Sr2ScTaO6 (P4/mmm) by DFT (LDA) (remark: doubtful: it includes the strain energy of another functional's geometry) => enthalpy of formation -3.72 eV atom⁻¹
CaCu5-type LaNi5 (P6/mmm) by DFT-r2SCAN => volume 14.0 A^3/atom; vs observed: volume = 14.42 Å³/atom (diffraction)
Na3NbO8 (I-42m), -1% biaxial strain in the (001) plane by DFT-PBE (remark: doubtful) => CBM effective mass 1.77 m0
IrCuAl (F-43m) by DFT-PBEsol (remark: without LO-TO splitting) => top zone-centre optical mode 281 1/cm
Sr2NCl (R-3m) by HSE06@PBE => theoretical smallest direct gap 3.091 eV
Pb5SnS4Se2 (C2/m), -1.5% uniaxial strain along [010] by PET-OMAD-S (machine-learned potential) => volume 26.1 A^3/atom
Nb3Ni4B7 (Cmcm) by DFT-PBE => enthalpy of formation -0.56 eV atom⁻¹
H2SnMoO6 (R-3) by DFT-PBE => volume 9.1 A^3/atom
LiAg2 (P-62m), -3.6% [1-100] uniaxial strain by MACE-MPA-0 (machine-learned potential) => volume 16.6 A^3/atom
Rb2PtC2 (P-3m1) by DFT (LDA) (remark: doubtful: it includes the strain energy of another functional's geometry) => enthalpy of formation -0.01 eV atom⁻¹
Ca3Mn2O6 (R-3c) by DFT-r2SCAN => maximum local spin moment 4.400 μB
Heusler Co2FeIn (Fm-3m) by LAK => ⟨v_F⟩ 3.867 10⁵ m/s, maximum local spin moment 3.070 μB
FeCo3 (Cmmm) by DFT-PBEsol => total magnetic moment per atom 1.81 μB per atom
ScInSnSiO7 (P1) by RPBE => theoretical band-gap energy 3.07 eV
2H-WSe2 (P63/mmc), -2.25% biaxial strain in the (0001) plane by r²SCAN+rVV10 => theoretical smallest direct gap 1.914 eV; vs observed: WSe2 (P63/mmc): smallest direct gap = 1.69 eV (as the energy of the A exciton, extrapolated to 0 K, by reflectance contrast spectroscopy, on a flake 20 nm thick)
InS, sheet, +1.2% uniaxial strain along a shortest lattice vector by CHGNet 0.3.0 (machine-learned potential) => total energy per atom referenced to zero strain 0.331 meV/atom, uniaxial membrane stress (negative in compression) 0.237 N/m
Ag3Cd (P63/mmc) by DFT-PBE => volume 18.2 A^3/atom
MoTe2, two-dimensional crystal, biaxial in-plane strain ε = +0.5% by DFT-HSE06 => EA 3.55 eV
W2TiReS8 (P3m1) by DFT-PBEsol => total magnetic moment per atom 0.03 μB per atom
Cd2SeTe (P3m1) by r²SCAN+rVV10+SOC => relative energy vs. the R3m polymorph 1.59 meV/atom
wurtzite SnC (P63mc), +1.5% biaxial strain in the (0001) plane, other dimensions held by PBE0@PBE => theoretical smallest direct gap 1.976 eV
CaSrTi2O6 (P4/mmm), external pressure of 3 GPa by DFT-PBEsol => theoretical smallest direct gap 2.123 eV
Mg3ZnO4 (R-3m) by DFT-PBE => volume 9.7 A^3/atom
Sb4Te2Se (R-3m) by DFT-PBEsol => enthalpy of formation -0.13 eV atom⁻¹